Experiment gives InAs (F-43m) a volume of 27.79 Å³/atom (diffraction). GGA-PBEsol predicts that indium arsenide (space group Pa-3) has a cell volume per atom of 25.6 A^3/atom. PET-OMat-S (machine-learned potential) gives Pb3Sn2Se2Te3 (space group Imm2) a cell volume per atom of 32.4 A^3/atom. Experiment gives GeO2 (P42/mnm) a volume of 9.26 Å³/atom (diffraction). PET-OMAD-S+D3(BJ) (machine-learned potential) predicts that alpha-cristobalite germanium dioxide (space group P41212) has a cell volume per atom of 13.9 A^3/atom. DFT-LDA predicts that AlInP2 (space group P-4m2) has a cell volume per atom of 22.3 A^3/atom.